BiScO3 (R3c), -0.5% biaxial strain in the (0001) plane; PBEsol; lattice parameter a: 5.680 angstrom; cell length c: 14.37 angstrom; theoretical density: 7.494 g/cm3; average nearest-neighbour interatomic distance: 2.101 angstrom; distance from Bi to its farthest first-shell neighbor: 2.455 angstrom; strain along the (0001) plane normal: 0.460 %
TiTaSiGe (#47), +1% biaxial strain parallel to (001); PBE; lattice parameter a: 3.648 angstrom; unit cell dimension b: 4.711 angstrom; cell length c: 7.504 angstrom; theoretical density: 8.488 g/cm3; average nearest-neighbour interatomic distance: 2.602 angstrom; d_min(Ti–first shell): 2.585 angstrom
ordered In₀.₂₅Ga₀.₇₅P (#160), +0.8% biaxial strain parallel to (11-20); PBEsol; lattice parameter a: 3.938 angstrom; cell length c: 38.86 angstrom; theoretical density: 4.303 g/cm3; average nearest-neighbour interatomic distance: 2.382 angstrom; d_min(P–first shell): 2.355 angstrom; distance from P to its farthest first-shell neighbor: 2.551 angstrom
FeReO₃F₂ (#63); PBE+U; lattice parameter a: 3.748 angstrom; unit cell dimension b: 10.23 angstrom; cell length c: 9.846 angstrom
KBiZr₂O₆ (#12); PBE; lattice parameter a: 11.89 angstrom; unit cell dimension b: 5.795 angstrom; cell length c: 5.941 angstrom; theoretical density: 4.670 g/cm3; average nearest-neighbour interatomic distance: 2.110 angstrom; angle between the a and c axes of the conventional cell: 113.9 degrees
Ti₅RuAl₁₀ (#99); r2SCAN; lattice parameter a: 3.894 angstrom; cell length c: 16.30 angstrom; theoretical density: 4.100 g/cm3; average nearest-neighbour interatomic distance: 2.744 angstrom
Cu₂InGaO₄ (#164), -2.4% biaxial strain parallel to (0001); PBE; lattice parameter a: 3.110 angstrom; cell length c: 11.79 angstrom; theoretical density: 6.316 g/cm3; average nearest-neighbour interatomic distance: 1.920 angstrom; d_min(Ga–first shell): 2.048 angstrom; distance from Ga to its farthest first-shell neighbor: 2.048 angstrom
MoP (#187), -1% biaxial strain parallel to (0001); PBEsol; lattice parameter a: 3.177 angstrom; cell length c: 3.196 angstrom; theoretical density: 7.543 g/cm3; average nearest-neighbour interatomic distance: 2.433 angstrom; d_min(Mo–first shell): 2.433 angstrom; distance from Mo to its farthest first-shell neighbor: 2.433 angstrom [measured: unstrained MoP (P-6m2): density 7.34 g/cm³; unstrained MoP (WC-type hexagonal, P-6m2): a = 3.226 Å (single crystal, 300 K, single-crystal X-ray diffraction)]
Li₅NCl₂ (#166), at 6 GPa; PBEsol; lattice parameter a: 3.482 angstrom; cell length c: 27.01 angstrom; theoretical density: 2.101 g/cm3; average nearest-neighbour interatomic distance: 2.102 angstrom; d_min(Li–first shell): 1.856 angstrom; distance from Li to its farthest first-shell neighbor: 2.441 angstrom
Ga₄Al₂P₅As (#8), +2% biaxial strain parallel to (001); PBEsol; lattice parameter a: 14.68 angstrom; unit cell dimension b: 3.945 angstrom; cell length c: 9.111 angstrom; theoretical density: 3.687 g/cm3; average nearest-neighbour interatomic distance: 2.375 angstrom; d_min(Al–first shell): 2.372 angstrom
TlGaSeTe (#187), +3% biaxial strain parallel to (0001); PBE+D3(BJ); lattice parameter a: 4.249 angstrom; cell length c: 16.00 angstrom; theoretical density: 6.380 g/cm3; average nearest-neighbour interatomic distance: 2.675 angstrom; d_min(Tl–first shell): 2.755 angstrom; distance from Tl to its farthest first-shell neighbor: 2.872 angstrom
MgCo₆Ge₆ (#191); r2SCAN; lattice parameter a: 5.018 angstrom; cell length c: 7.608 angstrom; theoretical density: 8.143 g/cm3; average nearest-neighbour interatomic distance: 2.417 angstrom; d_min(Mg–first shell): 2.565 angstrom; distance from Mg to its farthest first-shell neighbor: 3.149 angstrom [measured: a = 5.071, c = 7.745 Å (diffraction)]
BeCe₂As₂Te (#187); PBEsol; lattice parameter a: 4.476 angstrom; cell length c: 10.63 angstrom; theoretical density: 5.100 g/cm3; average nearest-neighbour interatomic distance: 2.534 angstrom; d_min(Be–first shell): 2.064 angstrom; distance from Be to its farthest first-shell neighbor: 2.064 angstrom
BaSrZr₂O₆ (#123), +1.2% biaxial strain parallel to (001); PBEsol; lattice parameter a: 5.958 angstrom; cell length c: 4.138 angstrom; theoretical density: 5.692 g/cm3; average nearest-neighbour interatomic distance: 2.261 angstrom; d_min(Zr–first shell): 2.069 angstrom; distance from Zr to its farthest first-shell neighbor: 2.106 angstrom
CoAu₂Ag (#12), under uniaxial strain of +0.8% in the [100] direction; PBEsol; lattice parameter a: 9.200 angstrom; unit cell dimension b: 2.767 angstrom; cell length c: 4.967 angstrom; theoretical density: 15.01 g/cm3; average nearest-neighbour interatomic distance: 2.701 angstrom; d_min(Co–first shell): 2.680 angstrom
InGaAsSb (#156); PBE; lattice parameter a: 4.372 angstrom; cell length c: 7.207 angstrom; theoretical density: 5.306 g/cm3; average nearest-neighbour interatomic distance: 2.595 angstrom